Calculated properties

strontium ferrite (SrFe₁₂O₁₉) in P6₃/mmc, No. 194 by r²SCAN → spin moment of Fe 3.82 μB, spin moment of O 0.42 μB
NaCl-type barium monoxide, on the r2SCAN structure by G0W0 from PBE → theoretical band gap 3.72 eV [experiment: band gap = 4.2 eV (single crystal)]
CuB2O4 in I-42d by GGA-PBE → theoretical band gap 0.79 eV [experiment: optical gap = 3.8 eV (onset of charge-transfer absorption; weaker crystal-field absorption at 1.35-2.5 eV)]
Pd2MnSn in Fm-3m by PET-OMATPES (a learned potential that was trained on r²SCAN), at its own relaxed structure and not DFT's → volume 16.3 Å³ per atom [experiment: volume = 16.25 Å³/atom (diffraction)]
zinc orthogermanate (Zn₂GeO₄) in R-3, No. 148 by revTPSS → theoretical least direct gap 2.07 eV [experiment: band gap = 4.68 eV]
orthorhombic dibarium silicate by r²SCAN0 → lattice constant a 7.487 Å, lattice constant b 5.777 Å, lattice constant c 10.213 Å [experiment: a = 7.507, b = 5.811, c = 10.22 Å (powder XRD, on the paper's own axes)]
CuAl2-type iron hemiboride by vdW-DF3-opt2 → formation energy -0.32 eV per atom [experiment: formation enthalpy = -17 kcal/mol (298 K)]
LiAlSi₂O₆ in C2/c, No. 15 by PBE0 → theoretical least direct gap 8.40 eV
strontium yttrium tantalate (Sr₂YTaO₆) in P2₁/c, No. 14 by PBE0 → static dielectric constant 26.6 [experiment: Sr(Y0.5Ta0.5)O3 (alloy, perovskite): static permittivity = 28 (ceramic, microwave frequency)]
wolframite-type manganese(II) molybdate in P2/c, No. 13 by revPBE (remark: in its own antiferromagnetic order) → net magnetic moment 0.00 μB per atom
intermetallic RuIn₃ in P4₂/mnm, No. 136 by optB86b-vdW → lattice constant a 7.032 Å, lattice constant c 7.287 Å [experiment: a = 6.995, c = 7.236 Å (powder X-ray diffraction)]
spinel cobalt(II) chromite by r²SCAN → formation energy -2.14 eV per atom [experiment: formation enthalpy = -1432.2 kJ/mol, or -2.1205 eV/atom (spinel, 298 K)]